hcp tantalum / PBEsol / crystallographic density Dx 16.59 g/cm3 / mean nearest-neighbour distance 2.868 angstrom / a 2.868 angstrom / lattice constant c 5.087 angstrom / mean bond length between the Ta site and its 12 nearest neighbours 2.951 angstrom [experiment: Ta (Im-3m): density 16.68 g/cm³ (298 K, from structural data)]
MgGeAs2 (I-42d) / PBEsol / crystallographic density Dx 4.157 g/cm3 / mean nearest-neighbour distance 2.482 angstrom / a 5.972 angstrom / lattice constant c 11.05 angstrom / mean bond length between the Ge site and its 4 nearest neighbours 2.439 angstrom
TaNbS5 (No. 25) / r²SCAN / crystallographic density Dx 3.557 g/cm3 / mean nearest-neighbour distance 2.258 angstrom / a 4.577 angstrom / b 14.51 angstrom / lattice constant c 6.103 angstrom / average distance from the S site to its first coordination shell 2.506 angstrom
tantalum ditelluride (TaTe2) (No. 160) / PBE+D3(BJ) / crystallographic density Dx 9.436 g/cm3 / mean nearest-neighbour distance 2.788 angstrom / a 3.636 angstrom / lattice constant c 20.11 angstrom / mean bond length between the Te site and its 3 nearest neighbours 2.789 angstrom [experiment: TaTe2 (phase not stated): density 9.4 g/cm³ (monoclinic)]
anatase TiO2 (I41/amd), at 6 GPa / r²SCAN / crystallographic density Dx 3.998 g/cm3 / mean nearest-neighbour distance 1.917 angstrom / shortest Ti–X distance (X any atom) 1.917 angstrom [experiment: TiO2 (anatase, I41/amd) at ambient pressure: density 3.9 g/cm³ (theoretical density)]
ordered Sr0.5Ca0.5HfO3 (No. 25) / PBEsol / crystallographic density Dx 7.048 g/cm3 / mean nearest-neighbour distance 2.112 angstrom / a 4.071 angstrom / b 5.743 angstrom / lattice constant c 5.852 angstrom / mean bond length between the Sr site and its 12 nearest neighbours 2.903 angstrom
rock-salt sodium chloride (No. 225) / PBE / crystallographic density Dx 2.113 g/cm3 / mean nearest-neighbour distance 2.842 angstrom / a 5.685 angstrom / mean bond length between the Na site and its 6 nearest neighbours 2.842 angstrom [experiment: density 2.17 g/cm³ (rock salt), a = 5.64 Å (298 K)]
AlB3P4 (No. 44) / PBE+D3(BJ) / crystallographic density Dx 2.247 g/cm3 / mean nearest-neighbour distance 1.911 angstrom / a 3.339 angstrom / b 13.56 angstrom / lattice constant c 5.984 angstrom / average distance from the P site to its first coordination shell 1.913 angstrom
CdI2-type ferrous chloride, initially octahedrally coordinated, 1T / rev-vdW-DF2 / crystallographic density Dx 3.465 g/cm3 / mean nearest-neighbour distance 2.449 angstrom / a 3.472 angstrom / lattice constant c 5.819 angstrom / shortest Fe–X distance (X any atom) 2.449 angstrom [experiment: FeCl2 (lawrencite, R-3m): density 3.16 g/cm³ (specific gravity)]
silver selenide (Ag2Se) (No. 225), +1.2% (001) biaxial strain / PBE / crystallographic density Dx 7.314 g/cm3 / mean nearest-neighbour distance 2.791 angstrom / smallest first-neighbour distance of silver 2.791 angstrom / maximum first-shell bond length around silver 2.791 angstrom / perpendicular strain ε⊥ along the (001) normal -2.213 % [experiment: unstrained Ag2Se (P212121): density 8 g/cm³]
ordered Ta0.25Nb0.75N (No. 5) / PBEsol / crystallographic density Dx 10.04 g/cm3 / mean nearest-neighbour distance 2.203 angstrom / a 4.082 angstrom / b 10.23 angstrom / lattice constant c 4.082 angstrom / conventional unit-cell parameter β 90.03 °
Cu2O (Pn-3m), +2.4% biaxial strain in the (001) plane / PBEsol / crystallographic density Dx 6.272 g/cm3 / mean nearest-neighbour distance 1.834 angstrom / smallest first-neighbour distance of copper 1.834 angstrom / maximum first-shell bond length around copper 1.834 angstrom [experiment: unstrained Cu2O (cubic, Pn-3m): density 6 g/cm³ (298 K)]
magnesium germanium nitride (MgGeN2) (No. 156) / PBE / crystallographic density Dx 4.213 g/cm3 / mean nearest-neighbour distance 1.892 angstrom / a 3.244 angstrom / lattice constant c 5.405 angstrom / mean bond length between the Mg site and its 4 nearest neighbours 2.044 angstrom [experiment: MgGeN2 (Pna21): density 4.41 g/cm³ (X-ray density, X-ray powder diffraction)]
MnFe2CoPt8 (No. 25) / PBE / crystallographic density Dx 16.90 g/cm3 / mean nearest-neighbour distance 2.701 angstrom / a 3.874 angstrom / b 3.879 angstrom / lattice constant c 11.68 angstrom / mean bond length between the Pt site and its 12 nearest neighbours 2.750 angstrom
tungsten (W) (No. 225) / PBE / crystallographic density Dx 18.52 g/cm3 / mean nearest-neighbour distance 2.857 angstrom / a 4.040 angstrom / mean bond length between the W site and its 12 nearest neighbours 2.857 angstrom [experiment: W (bcc, Im-3m): density 19.3 g/cm³ (wire); W (γ (fcc, A1), Fm-3m): a = 4.13 Å (film, 298 K)]
β-quartz germanium dioxide / PBEsol / crystallographic density Dx 3.520 g/cm3 / mean nearest-neighbour distance 1.738 angstrom / a 5.383 angstrom / lattice constant c 5.902 angstrom / mean bond length between the Ge site and its 4 nearest neighbours 1.738 angstrom [experiment: GeO2 (phase not stated): density 4.228 g/cm³ (given as specific gravity)]
Sc (R-3m) / PBEsol / crystallographic density Dx 3.166 g/cm3 / mean nearest-neighbour distance 3.170 angstrom / a 3.256 angstrom / lattice constant c 23.12 angstrom / shortest Sc–X distance (X any atom) 3.157 angstrom [experiment: Sc (hcp, P63/mmc): density 2.985 g/cm³]
A15 Nb3Ga / PBEsol / crystallographic density Dx 8.631 g/cm3 / mean nearest-neighbour distance 2.635 angstrom / a 5.118 angstrom / mean bond length between the Nb site and its 14 nearest neighbours 2.974 angstrom [experiment: a = 5.171 Å (experimental column of Table I)]
MgSn3Zn2O6 (No. 156) / PBE / crystallographic density Dx 5.012 g/cm3 / mean nearest-neighbour distance 2.086 angstrom / a 3.390 angstrom / lattice constant c 20.21 angstrom / mean bond length between the Sn site and its 4 nearest neighbours 2.490 angstrom
Bi2TiAlO6 (R3) / PBEsol / crystallographic density Dx 8.428 g/cm3 / mean nearest-neighbour distance 2.006 angstrom / a 5.516 angstrom / lattice constant c 13.21 angstrom / mean bond length between the Ti site and its 6 nearest neighbours 2.017 angstrom
rock-salt ytterbium monosulfide / PBE / crystallographic density Dx 7.548 g/cm3 [experiment: density 7.38 g/cm³]
Ga2NAs (No. 115) / PBEsol / crystallographic density Dx 5.779 g/cm3 / mean nearest-neighbour distance 2.133 angstrom / a 3.589 angstrom / lattice constant c 5.096 angstrom / mean bond length between the As site and its 4 nearest neighbours 2.369 angstrom
platinum diantimonide (PtSb2) (No. 139) / PBE+D3(BJ) / crystallographic density Dx 11.15 g/cm3 / mean nearest-neighbour distance 2.880 angstrom / a 3.260 angstrom / lattice constant c 12.30 angstrom / mean bond length between the Sb site and its 4 nearest neighbours 2.880 angstrom [experiment: PtSb2 (geversite, Pa-3): density 10.97 g/cm³ (X-ray density)]
1T-molybdenum ditelluride, under an applied pressure of 1 GPa / rev-vdW-DF2 / crystallographic density Dx 7.764 g/cm3 / mean nearest-neighbour distance 2.746 angstrom / shortest Mo–X distance (X any atom) 2.746 angstrom [experiment: MoTe2 (P63/mmc) at ambient pressure: density 7780 kg/m³, or 7.78 g/cm³]
scheelite-type sodium perrhenate / PBE / crystallographic density Dx 5.043 g/cm3 / mean nearest-neighbour distance 1.883 angstrom / a 5.510 angstrom / lattice constant c 11.85 angstrom / mean bond length between the Na site and its 8 nearest neighbours 2.651 angstrom [experiment: density 5.39 g/cm³ (298 K), a = 5.373, c = 11.763 Å (tetragonal)]
spinel cobalt(II,III) oxide, +4.5% (001) biaxial strain / PBE (remark: doubtful) / crystallographic density Dx 6.132 g/cm3 / mean nearest-neighbour distance 1.901 angstrom / smallest first-neighbour distance of oxygen 1.894 angstrom / maximum first-shell bond length around oxygen 1.964 angstrom / perpendicular strain ε⊥ along the (001) normal -7.855 % [experiment: unstrained Co3O4 (cubic, Fd-3m): density 6.07 g/cm³ (298 K)]
WZrS2Te2 (P3m1) / rVV10 / crystallographic density Dx 6.709 g/cm3 / mean nearest-neighbour distance 2.635 angstrom / a 3.572 angstrom / lattice constant c 13.31 angstrom / mean bond length between the Zr site and its 6 nearest neighbours 2.740 angstrom
ordered CdS0.8Te0.2 (No. 119) / PBEsol / crystallographic density Dx 5.124 g/cm3 / mean nearest-neighbour distance 2.562 angstrom / a 4.234 angstrom / lattice constant c 29.58 angstrom / mean bond length between the Cd site and its 4 nearest neighbours 2.585 angstrom
AuCd (No. 187) / PBE / crystallographic density Dx 13.05 g/cm3 / mean nearest-neighbour distance 2.928 angstrom / a 3.145 angstrom / lattice constant c 4.593 angstrom / mean bond length between the Au site and its 12 nearest neighbours 3.037 angstrom [experiment: AuCd (trigonal, P31m): density 14.02 g/cm³ (298 K, X-ray density, X-ray diffraction)]
WReS2Se2 (No. 187) / PBE+D3(BJ) / crystallographic density Dx 8.761 g/cm3 / mean nearest-neighbour distance 2.460 angstrom / a 3.262 angstrom / lattice constant c 12.18 angstrom / mean bond length between the W site and its 6 nearest neighbours 2.531 angstrom
Pd2GeSi (Pmma) / PBE / crystallographic density Dx 8.499 g/cm3 / mean nearest-neighbour distance 2.556 angstrom / a 4.887 angstrom / b 4.888 angstrom / lattice constant c 5.129 angstrom / mean bond length between the Pd site and its 6 nearest neighbours 2.587 angstrom
ordered CdSe0.75Te0.25 (No. 123) / rev-vdW-DF2 / crystallographic density Dx 6.904 g/cm3 / mean nearest-neighbour distance 2.834 angstrom / a 4.107 angstrom / lattice constant c 11.61 angstrom / mean bond length between the Cd site and its 6 nearest neighbours 2.904 angstrom